First-principles data

NbO2 (space group I41/amd), +3% uniaxial strain along [001] | DFT-PBEsol | cell length a 3.994 Å | unit-cell parameter c 8.974 Å | ρ_calc 5.795 g/cm³ | avg. NN distance rNN 1.999 Å | shortest O–neighbor distance in the first coordination shell 1.999 Å | maximum distance from O to its first-shell neighbors 2.169 Å [experiment: unstrained NbO2 (I41/a): density 5.9 g/cm³ (single crystal, 293 K)]
β-InSe (space group P63/mmc), -1.5% biaxial strain in the (0001) plane | PBE+D3(BJ) | cell length a 3.973 Å | unit-cell parameter c 16.93 Å | ρ_calc 5.563 g/cm³ | avg. NN distance rNN 2.648 Å | shortest In–neighbor distance in the first coordination shell 2.648 Å | maximum distance from In to its first-shell neighbors 2.790 Å [experiment: unstrained InSe (hexagonal, P63/mmc): density 5.55 g/cm³; unstrained InSe (β, P63/mmc): a = 4, c = 16.62 Å (exfoliated flakes, X-ray diffraction)]
MoS4V (space group P-6m2) | rev-vdW-DF2 | cell length a 3.164 Å | unit-cell parameter c 12.07 Å | ρ_calc 4.366 g/cm³ | avg. NN distance rNN 2.379 Å
AuF6O2 (space group P-1), under 4 GPa | r²SCAN+D3(BJ) | cell length a 4.589 Å | unit cell dimension b 4.751 Å | unit-cell parameter c 4.859 Å | ρ_calc 5.630 g/cm³ | avg. NN distance rNN 1.746 Å | shortest O–neighbor distance in the first coordination shell 1.163 Å [experiment: AuF6O2 (P-1): a = 4.933, b = 4.973, c = 5.006 Å (diffraction, on the paper's own axes)]
tungstenite (tungsten disulfide) (space group P63/mmc), -2.25% strain applied along the [11-20] axis | r²SCAN+D3(BJ) | cell length a 3.161 Å | unit-cell parameter c 12.45 Å | ρ_calc 7.751 g/cm³ | avg. NN distance rNN 2.392 Å | shortest S–neighbor distance in the first coordination shell 2.392 Å | maximum distance from S to its first-shell neighbors 2.411 Å [experiment: unstrained WS2 (2H, P63/mmc): density 7.732 g/cm³ (calculated from X-ray cell); unstrained WS2 (C7, P63/mmc): a = 3.16, c = 12.3 Å]
Ga2STe (space group Ima2), ε_biax = +1.5% in the (001) plane | DFT-PBE | cell length a 6.438 Å | unit cell dimension b 7.710 Å | unit-cell parameter c 8.536 Å | ρ_calc 4.689 g/cm³ | avg. NN distance rNN 2.636 Å | relative change in the (001) interplanar spacing -2.823 %
CNTiW (space group R3m), under 3 GPa | DFT-r2SCAN | cell length a 3.037 Å | unit-cell parameter c 15.03 Å | ρ_calc 10.70 g/cm³ | avg. NN distance rNN 2.123 Å | shortest C–neighbor distance in the first coordination shell 2.085 Å | maximum distance from C to its first-shell neighbors 2.120 Å
Al5AsSb4 (space group R3m), ε_biax = +2% in the (0001) plane | DFT-PBEsol | cell length a 4.381 Å | unit-cell parameter c 52.03 Å | ρ_calc 4.014 g/cm³ | avg. NN distance rNN 2.625 Å | shortest Al–neighbor distance in the first coordination shell 2.472 Å | maximum distance from Al to its first-shell neighbors 2.680 Å
Al3Dy8Mn (space group P63mc) | DFT-PBE | cell length a 10.31 Å | unit-cell parameter c 6.737 Å
Cd2Te3Zn (space group Cmc21), ε_biax = -1% in the (010) plane | DFT-PBEsol | cell length a 4.423 Å | unit cell dimension b 23.56 Å | unit-cell parameter c 7.292 Å | ρ_calc 5.882 g/cm³ | avg. NN distance rNN 2.683 Å | shortest Zn–neighbor distance in the first coordination shell 2.623 Å
AlGaN2 (space group P3m1), ε_biax = +3.6% in the (0001) plane | DFT-PBE | cell length a 3.280 Å | unit-cell parameter c 15.31 Å | ρ_calc 4.355 g/cm³ | avg. NN distance rNN 1.942 Å | shortest Ga–neighbor distance in the first coordination shell 1.972 Å | maximum distance from Ga to its first-shell neighbors 2.002 Å
zinc blende aluminum phosphide (space group F-43m), under 1.5 GPa | DFT-PBEsol | cell length a 5.437 Å | ρ_calc 2.395 g/cm³ | avg. NN distance rNN 2.354 Å | shortest Al–neighbor distance in the first coordination shell 2.354 Å | maximum distance from Al to its first-shell neighbors 2.354 Å | volume strain εV -1.656 % [experiment: AlP (cubic, F-43m) at ambient pressure: a = 5.46 Å, density 2.4 g/cm³ (300 K)]
FeLiS2 (space group C2/m), ε_biax = +3% in the (001) plane | DFT-PBEsol | cell length a 6.010 Å | unit cell dimension b 3.484 Å | unit-cell parameter c 5.449 Å | ρ_calc 3.694 g/cm³ | avg. NN distance rNN 2.364 Å | shortest S–neighbor distance in the first coordination shell 2.295 Å
BiI4Li (space group Imma), ε_biax = +0.5% in the (001) plane | DFT-r2SCAN | cell length a 8.674 Å | unit cell dimension b 8.891 Å | unit-cell parameter c 12.26 Å | ρ_calc 5.083 g/cm³ | avg. NN distance rNN 3.047 Å | shortest Bi–neighbor distance in the first coordination shell 3.064 Å
Ag2InSn (space group P-6m2), -0.75% strain applied along the [0001] axis | DFT-PBE | cell length a 3.330 Å | unit-cell parameter c 9.229 Å | ρ_calc 8.419 g/cm³ | avg. NN distance rNN 2.982 Å | shortest Ag–neighbor distance in the first coordination shell 2.961 Å | maximum distance from Ag to its first-shell neighbors 3.330 Å
Hf2MoN4Zr (space group P3m1), under 10 GPa | DFT-PBEsol | cell length a 2.998 Å | unit-cell parameter c 11.30 Å | ρ_calc 11.34 g/cm³ | avg. NN distance rNN 2.214 Å | shortest Zr–neighbor distance in the first coordination shell 2.282 Å | maximum distance from Zr to its first-shell neighbors 2.294 Å
GeSi3Ti4 (space group P2/m), ε_biax = +2.4% in the (001) plane | DFT-PBEsol | cell length a 4.391 Å | unit cell dimension b 3.704 Å | unit-cell parameter c 7.391 Å | ρ_calc 4.832 g/cm³ | avg. NN distance rNN 2.603 Å | shortest Ge–neighbor distance in the first coordination shell 2.650 Å
CMnO2Sr (space group Pmmm) | DFT-PBEsol | cell length a 3.691 Å | unit cell dimension b 3.876 Å | unit-cell parameter c 3.953 Å | ρ_calc 5.477 g/cm³ | avg. NN distance rNN 2.056 Å | shortest O–neighbor distance in the first coordination shell 1.938 Å
BaMn2Sb2 (space group I4/mmm) | DFT-PBEsol | cell length a 4.300 Å | unit-cell parameter c 13.68 Å | ρ_calc 6.441 g/cm³ | avg. NN distance rNN 2.836 Å [experiment: a = 4.397, c = 14.33 Å (tetragonal ThCr2Si2-type, single crystal, 300 K, single-crystal XRD)]
RuIrSi4 (space group P4/mmm) | DFT-PBE | cell length a 3.899 Å | unit-cell parameter c 6.085 Å | ρ_calc 7.282 g/cm³ | avg. NN distance rNN 2.467 Å | shortest Ru–neighbor distance in the first coordination shell 2.464 Å | maximum distance from Ru to its first-shell neighbors 2.464 Å
Al4C2Si (space group R3m) | DFT-PBE | cell length a 3.231 Å | unit-cell parameter c 32.74 Å | ρ_calc 2.694 g/cm³ | avg. NN distance rNN 2.138 Å
rutile magnesium fluoride (space group P42/mnm), under 7.5 GPa | DFT-r2SCAN | cell length a 4.507 Å | unit-cell parameter c 2.984 Å | ρ_calc 3.413 g/cm³ | avg. NN distance rNN 1.925 Å | shortest Mg–neighbor distance in the first coordination shell 1.925 Å | maximum distance from Mg to its first-shell neighbors 1.954 Å [experiment: MgF2 (P42/mnm) at ambient pressure: density 3.2 g/cm³; MgF2 (tP6, P42/mnm) at ambient pressure: a = 4.62 Å]
Li2NiFeF7 (space group Imma) | PBE+U | cell length a 7.316 Å | unit cell dimension b 10.36 Å | unit-cell parameter c 6.964 Å
O6TeW (space group R-3) | DFT-PBE | cell length a 5.171 Å | unit-cell parameter c 13.25 Å | ρ_calc 6.616 g/cm³ | avg. NN distance rNN 1.919 Å | shortest W–neighbor distance in the first coordination shell 1.918 Å | maximum distance from W to its first-shell neighbors 1.918 Å
GeSiTiZr (space group Pm), +0.8% strain applied along the [010] axis | DFT-PBEsol | cell length a 5.192 Å | unit cell dimension b 3.754 Å | unit-cell parameter c 13.56 Å | ρ_calc 6.027 g/cm³ | avg. NN distance rNN 2.566 Å | shortest Ti–neighbor distance in the first coordination shell 2.573 Å
CdPb5Te6 (space group C2/m), +1% strain applied along the [100] axis | DFT-PBEsol | cell length a 7.875 Å | unit cell dimension b 13.48 Å | unit-cell parameter c 7.782 Å | ρ_calc 8.165 g/cm³ | avg. NN distance rNN 3.118 Å | shortest Cd–neighbor distance in the first coordination shell 3.052 Å
GaIn3O6 (space group R3), ε_biax = -2% in the (0001) plane | DFT-PBE | cell length a 5.346 Å | unit-cell parameter c 14.72 Å | ρ_calc 6.975 g/cm³ | avg. NN distance rNN 2.059 Å | shortest In–neighbor distance in the first coordination shell 2.116 Å | maximum distance from In to its first-shell neighbors 2.293 Å
palmierite-type strontium orthovanadate | PBE+U | cell length a 5.723 Å | unit-cell parameter c 20.25 Å [experiment: a = 5.621, c = 20.1 Å (diffraction)]
Ag5Cl2PS4 (space group Amm2), ε_biax = -1.6% in the (010) plane | DFT-PBE | cell length a 7.328 Å | unit cell dimension b 11.40 Å | unit-cell parameter c 6.251 Å | ρ_calc 4.894 g/cm³ | avg. NN distance rNN 2.350 Å | shortest Cl–neighbor distance in the first coordination shell 2.613 Å [experiment: Ag5Cl2PS4 (Amm2): a = 7.409, b = 11.143, c = 6.258 Å (diffraction, on the paper's own axes)]
As4Li4NiPd (space group C2/m), ε_biax = -1% in the (001) plane | DFT-PBEsol | cell length a 12.46 Å | unit cell dimension b 5.311 Å | unit-cell parameter c 5.074 Å | ρ_calc 4.875 g/cm³ | avg. NN distance rNN 2.505 Å | shortest Ni–neighbor distance in the first coordination shell 2.364 Å
As2Ni2O8V (space group P21/c) | PBE+U | cell length a 5.990 Å | unit cell dimension b 5.027 Å | unit-cell parameter c 10.57 Å | interaxial angle β in the conventional cell 92.20 °
RuFe2Pd (space group P4/mmm), -0.8% biaxial strain in the (001) plane | DFT-PBE (remark: doubtful) | cell length a 3.025 Å | unit-cell parameter c 5.924 Å | ρ_calc 9.780 g/cm³ | avg. NN distance rNN 2.586 Å | shortest Fe–neighbor distance in the first coordination shell 2.571 Å | maximum distance from Fe to its first-shell neighbors 3.071 Å